When the (110) face of Ba2CaFeO6 (space group Fm-3m) (film thickness 5.8 Å) is calculated with HSE12s, the calculated band gap is 1.50 eV.
When the (11-20) face of CoCu5Al (space group R3m) (film thickness 3.8 Å) is calculated with r2SCAN (remark: doubtful), the DOS near EF (about ±0.2 eV) is 0.526 states/eV per atom.
When the (110) surface of LiAlTe2 (space group I-42d) (6.7 Å film) is calculated with TASK, the IP is 5.92 eV.
When a Sb-on-As substitution in ZrCuSiAs-type LaZnAsO (12.5% Sb-doped) is calculated with DD-r2SCANH, the calculated largest energy gap near the Fermi level is 1.406 eV and the calculated HOMO-LUMO energy gap ΔEHL is 1.406 eV. Experiment gives undoped LaZnAsO (tetragonal ZrCuSiAs-type, P4/nmm) a band gap of 1.5 eV (quoted from earlier work).
We ran r2SCAN on ordered Ge2.5Si1.5C (space group Imm2) and found that its enthalpy of formation is 0.38 eV/atom.
We ran rev-vdW-DF2 on the (110) face of SrY4In5 (space group P4/mmm) (film thickness 10.6 Å) (remark: doubtful: it includes the strain energy of another functional's geometry) and found that its surface energy is 0.92 J m-2.
When the (110) surface of NiTaO4 (space group I41md) (11.6 Å film) is calculated with r2SCAN+rVV10, the magnetic moment is 0.17 μB per atom.
We ran r2SCAN on Ca2Rh3NiGa4 (space group P-4m2) and found that its DOS near EF (about ±0.4 eV) is 0.376 states/eV per atom.
We ran PBEsol on the (11-20) face of Zn5S2SeTe2 (space group R3m) (film thickness 6.0 Å) and found that its EA is 3.53 eV.
We ran r2SCAN on a Cr-on-Co substitution in CoHfF6 (space group Fm-3m) (sublattice concentration 1/4) (remark: doubtful: the run may have ended in a false, metastable or unconverged electronic or spin state) and found that its substitution energy E_sub is -2.28 eV.
We ran r2SCAN on the (110) surface of YNb2Ru3 (space group P4/mmm) (4.4 Å film) and found that its surface energy is 1.86 J m-2.
We ran PET-MAD-S 1.6 (machine-learned potential) on TiNbCAs (space group P-6m2) (remark: without LO-TO splitting) and found that its maximum zone-center phonon frequency (no LO-TO splitting) is 546 cm-1.